Simulation summary

Au3Cu3Sn2 (space group P-6m2) | r2SCAN+SOC | average DOS within approximately ±0.2 eV of the Fermi level 0.255 states/eV per atom
ordered ZnS<sub>0.5</sub>Se<sub>0.5</sub> (space group No. 156), under 3 GPa | DFT-PBE | lowest Γ-point phonon frequency excluding acoustic modes (imaginary reported as negative) 40.43 cm-1 | orientationally averaged electronic relative permittivity ε<sub>r</sub>,∞ 6.495
GeO<sub>8</sub>Si<sub>2</sub>Sn (space group No. 5), +2.4% isotropic strain within the (100) plane | DFT (LDA) (remark: doubtful: it relaxed to a cell whose proportions differ from the given one's by over 8%) | hole conductivity effective mass (directional harmonic mean) 2.990 m_e | strain energy per atom 1.804 meV per atom | avg. in-plane stress (+ = tension) 0.974 GPa
HgInNaSr (space group No. 129) | PET-OMat-S (machine-learned potential) | average volume per atom 30.2 Å³/atom
Fe<sub>2</sub>NiPt (space group No. 65) | DFT-PBEsol | average DOS within approximately ±0.2 eV of the Fermi level 0.635 states/eV per atom | mean Fermi velocity ⟨v<sub>F</sub>⟩ 4.160 10⁵ m/s | spin polarization near E<sub>F</sub> -39.18 % | largest local magnetic moment (spin contribution) 2.671 μ_B
AlN (space group No. 216), +1.6% strain applied along the [111] axis | MACE-MPA-0 (machine-learned potential) | average volume per atom 10.8 Å³/atom; vs measured: unstrained AlN (P63mc): volume 10.43 Å³/atom (diffraction)
AgAlCu (space group No. 156), under 3 GPa | DFT-r2SCAN | average DOS within approximately ±0.2 eV of the Fermi level 0.288 states/eV per atom | mean Fermi velocity ⟨v<sub>F</sub>⟩ 9.518 10⁵ m/s
Bi<sub>2</sub>GeTe<sub>4</sub> (space group No. 166) | DFT-HSE06 | computed lowest direct band-gap energy E<sub>dir</sub> 0.920 eV; vs measured: band gap 0.18 eV
BaSc2Si2 (space group P4mm) | DFT-PBE | average volume per atom 33.7 Å³/atom
Hg<sub>2</sub>MgSe<sub>6</sub>Zn<sub>3</sub> (space group No. 157) | PET-OMat-S+D3(BJ) (machine-learned potential) | G<sub>VRH</sub> 19.04 GPa | isotropic Young's modulus in the Voigt–Reuss–Hill (VRH) scheme 51.07 GPa | elastic stiffness constant C<sub>11</sub> 76.29 GPa | elastic stiffness constant C<sub>12</sub> 41.92 GPa | elastic stiffness constant C<sub>13</sub> 36.56 GPa | elastic stiffness constant C<sub>33</sub> 102.9 GPa
ordered Mg<sub>0.75</sub>Zn<sub>0.25</sub>O (space group No. 123), -3.6% [001] uniaxial strain, lateral dimensions fixed | DFT-PBE (remark: without LO-TO splitting) | highest-frequency Γ mode without LO–TO splitting 644 cm-1
CoFeNi<sub>2</sub> (space group No. 8), +3% isotropic strain within the (001) plane | DFT (LDA) | a-axis lattice constant 8.289 Å | lattice parameter b 2.487 Å | lattice parameter c 4.170 Å | ρ 9.166 g cm⁻³ | mean nearest-neighbour (NN) spacing 2.419 Å | smallest first-neighbour distance of iron 2.425 Å
CrF<sub>2</sub> (space group No. 14), +1.5% strain applied along the [100] axis | DFT-r2SCAN (remark: doubtful) | hole conductivity effective mass (directional harmonic mean) 5.423 m_e
ordered Sc<sub>0.8</sub>In<sub>0.2</sub>N (space group No. 166) | SevenNet-0 (machine-learned potential) (remark: without LO-TO splitting) | highest-frequency Γ mode without LO–TO splitting 634 cm-1
AlB2-type TiB2 (space group P6/mmm) | DFT-PBEsol | average DOS within approximately ±0.2 eV of the Fermi level 0.135 states/eV per atom
O<sub>4</sub>ScTa (space group No. 36), +1.6% isotropic strain within the (100) plane | DFT-PBE | a-axis lattice constant 3.712 Å | lattice parameter b 16.14 Å | lattice parameter c 5.342 Å | ρ 6.013 g cm⁻³ | mean nearest-neighbour (NN) spacing 1.974 Å | smallest first-neighbour distance of oxygen 1.848 Å
Co<sub>3</sub>NiSi<sub>8</sub> (space group No. 166) | SCAN | average DOS within approximately ±0.4 eV of the Fermi level 0.258 states/eV per atom
ordered CdTe<sub>0.25</sub>S<sub>0.75</sub> (space group No. 215), +1.6% strain applied along the [111] axis | PBE+D3(BJ) | hole conductivity effective mass (directional harmonic mean) 0.233 m_e
N<sub>3</sub>Ti<sub>2</sub>Zr (space group No. 71), +1% isotropic strain within the (010) plane | DFT-PBEsol | average DOS within approximately ±0.2 eV of the Fermi level 0.429 states/eV per atom
HfO<sub>5</sub>W (space group No. 26) | PET-OMAD-S (machine-learned potential) (remark: without LO-TO splitting) | highest-frequency Γ mode without LO–TO splitting 1026 cm-1
BiSbSe<sub>3</sub>, two-dimensional crystal | DFT-PBEsol | CBM depth below vacuum 5.03 eV
ZrO2 (space group Fm-3m), on the lattice of CeO2 | DFT-PBE | mean nearest-neighbour (NN) spacing 2.369 Å | mean bond length between the Zr site and its 8 nearest neighbours 2.369 Å
HfNi5 (space group F-43m), +3% uniaxial strain along [110], other dimensions held | DFT-PBE (remark: doubtful) | net spin moment 0.09 μB per atom
Te<sub>2</sub>Zr (space group No. 164), +1% isotropic strain within the (0001) plane | PBE+D3(BJ) | a-axis lattice constant 3.904 Å | lattice parameter c 6.487 Å | ρ 6.718 g cm⁻³ | mean nearest-neighbour (NN) spacing 2.887 Å | smallest first-neighbour distance of tellurium 2.887 Å | largest Te–ligand distance in the first coordination shell 2.887 Å; vs measured: unstrained Te2Zr (CdI2 type, P-3m1): a = 3.952 Å; unstrained Te2Zr (P-3m1): density 6.38 g/cm³
Ba2SrHf3O9 (space group Cmmm) | DFT-PBEsol | E<sub>form</sub> -3.50 eV per atom
Ag<sub>2</sub>CuSn (space group No. 25), -1% isotropic strain within the (001) plane | DFT (LDA) | average volume per atom 16.1 Å³/atom
La2V2O9 (space group C2/m), at 7.5 GPa | DFT-PBEsol | average volume per atom 12.4 Å³/atom
O<sub>2</sub>PbSeZr (space group No. 123) | HSE06@PBE | computed lowest direct band-gap energy E<sub>dir</sub> 1.464 eV
ordered GaP<sub>0.25</sub>As<sub>0.75</sub> (space group No. 156), under 6 GPa | PW91 | electron band mass 0.14 m_e; vs measured: GaP0.25As0.75 (alloy, F-43m): electron mass 0.15 m_e (5.7e+18 carriers per cm³, 300 K, n-type, reflectivity and Faraday rotation)
Bi<sub>2</sub>Se<sub>3</sub>, two-dimensional crystal | DFT-r2SCAN | valence band maximum below the vacuum level 6.23 eV
C<sub>6</sub>GeSi<sub>5</sub> (space group No. 156) | DFT-PBEsol (remark: doubtful: it includes the strain energy of another functional's geometry) | E<sub>form</sub> -0.13 eV per atom
Ag<sub>4</sub>CuPdSn<sub>2</sub> (space group No. 6) | vdW-DF-C09 (remark: doubtful: it includes the strain energy of another functional's geometry) | E<sub>form</sub> -0.08 eV per atom